Al3GaSe4 (I-42m) / PET-OMat-S (machine-learned potential) / cell volume per atom: 24 Å3/atom
GeSiN2O (P21), (100) surface plane, 19.2 Å film / GGA-PBEsol / mean nearest-neighbour distance: 1.690 Å / vertical distance between the film's topmost and bottommost nuclei: 17.68 Å / minimum atomic pair distance r_min: 1.605 Å
WMo3S6Se2 (P3m1), neutral Se-on-S antisite (site 4 of 6), 36-atom cell / PBE+D3(BJ) / mean outward NN displacement Δr around the defect: 0.037 Å / greatest distance moved by any host atom: 0.044 Å
H4MgZnO4 (C2/m) / MACE-MPA-0+D3(BJ) (machine-learned potential) / cell volume per atom: 8 Å3/atom
LiCuPb (P63/mmc) / PET-OMAD-S (machine-learned potential) / cell volume per atom: 18 Å3/atom
RbO (Immm) / GGA-PBEsol / cell volume per atom: 22 Å3/atom
Cd3In (Immm) / PET-OMAD-S (machine-learned potential) / cell volume per atom: 23 Å3/atom
Ga4SbAs3 (P-43m) / WC / cell volume per atom: 24 Å3/atom
LiSrSbS3 (P21/c), substitutional Cd on the Li site (Cd(Li)), 1 in 4 / MACE-MPA-0 (machine-learned potential) / substitution energy: 1.4 eV
GeC (germanium carbide) (P63/mmc), 2D sheet, 2 layers / rev-vdW-DF2 / mean nearest-neighbour distance: 1.862 Å / height difference Δz between the highest and lowest atoms: 3.635 Å / average layer spacing d_avg: 3.612 Å
B27 titanium monosilicide, (001) surface plane, 9.9 Å film / GGA-PBEsol / electron work function: 4.1 eV
double perovskite Ba2CaOsO6, (110) surface plane, 11.9 Å film / revPBE / electron work function: 3.1 eV
ScNbH2 (Pmmm), neutral H self-interstitial (H(i)), 32-atom cell / WC / DOS near EF (about ±0.4 eV): 0.446 states/eV per atom
ScAlO3 (scandium orthoaluminate) (R32), neutral O vacancy (V(O)) (next to 2 Al), 40-atom cell, from the pure elements / r2SCAN+rVV10 (remark: doubtful: it includes the strain energy of another functional's geometry) / energy of formation: 7.4 eV
CuAlPBr (R3m) / DFT-LDA (remark: doubtful: it includes the strain energy of another functional's geometry) / formation energy per atom: -0.2 eV atom⁻¹
InY2AlN4 (P3m1), (11-20) surface, 5.4 Å film / GGA-PBEsol / E_vac − E_CBM: 3.0 eV
Li4BaN2 (I41/amd), (110) surface plane, 5.4 Å film / GGA-PBEsol / electron work function: 2.1 eV
Ru2ZnGe (P4/mmm), (110) surface plane, 8.4 Å film / r2SCAN+rVV10 (remark: doubtful: it includes the strain energy of another functional's geometry) / surface energy γ: 2.1 J m⁻²
Sn2Sb2Te5 (Cm), (010) surface plane, 6.2 Å film / PET-MAD-S 1.6 (machine-learned potential) / surface energy γ: 0.1 J m⁻²
Ta2Nb2TiC5 (Cm) / GGA-PBE / DOS near EF (about ±0.4 eV): 0.323 states/eV per atom
Al4AsSb3 (Cm) / SevenNet-0 (machine-learned potential) / Voigt–Reuss–Hill shear modulus: 19.46 GPa / Hill Young's modulus EH: 51.94 GPa / polycrystalline Poisson's ratio ν (Hill average): 0.334 / estimated Vickers hardness (empirical correlation): 2.939 GPa / longitudinal wave velocity of the polycrystalline aggregate: 4.411 km/s / shear sound speed (polycrystalline): 2.202 km/s
GeSi3 (P3m1), substitutional Sb on the Si site (Sb(Si)) (site 8 of 9), 1 in 27 / r2SCAN+rVV10 (remark: doubtful: it includes the strain energy of another functional's geometry) / substitution energy: 1.1 eV
wurtzite zinc monoxide, (10-10) surface plane, 8.5 Å film / GGA-PBE / ionization energy: 5.8 eV; vs experiment: ionisation energy = 8 eV ((10-10) face)
In2Ga2P2SbAs (Cm) / WC / ΔE_mix vs. Cm InGaPSb and Cm InGaPAs: 32.00 meV/atom
SbVS4 (P-6m2), substitutional Pb on the Sb site (Pb(Sb)), 1 in 4 / PBE+D3(BJ) / substitution energy: 0.6 eV
NbMoSi4 (Cmmm) / GGA-PBE / cell volume per atom: 14 Å3/atom
GeSiO4 (P21), neutral O vacancy (V(O)) (site 1 of 4), 24-atom cell, from the pure elements / MACE-MPA-0+D3(BJ) (machine-learned potential) / energy of formation: 4.5 eV
NaH3SO5 (Cc), N substituting for O (site 5 of 5), 5% N / PBE0@PBE / theoretical occupied-unoccupied gap: 5.342 eV / net magnetic moment of the simulation cell (spin only): 1 μ_B / largest local spin magnetic moment μ_spin: 0.330 μ_B
TaMoS2Se2 (P-6m2) / PBE+D3(BJ) / a: 3.290 Å / cell length c: 12.30 Å
Ga3AsP2 (Cmc21), (100) surface plane, 5.8 Å film / GGA-PBEsol / ionization energy: 5.5 eV
Hf3Nb5N8 (Pmm2) / GGA-PBEsol / DOS near EF (about ±0.4 eV): 0.308 states/eV per atom
orthorhombic silver indium disulfide, (010) surface plane, 8.2 Å film / SCAN / ionization energy: 6.1 eV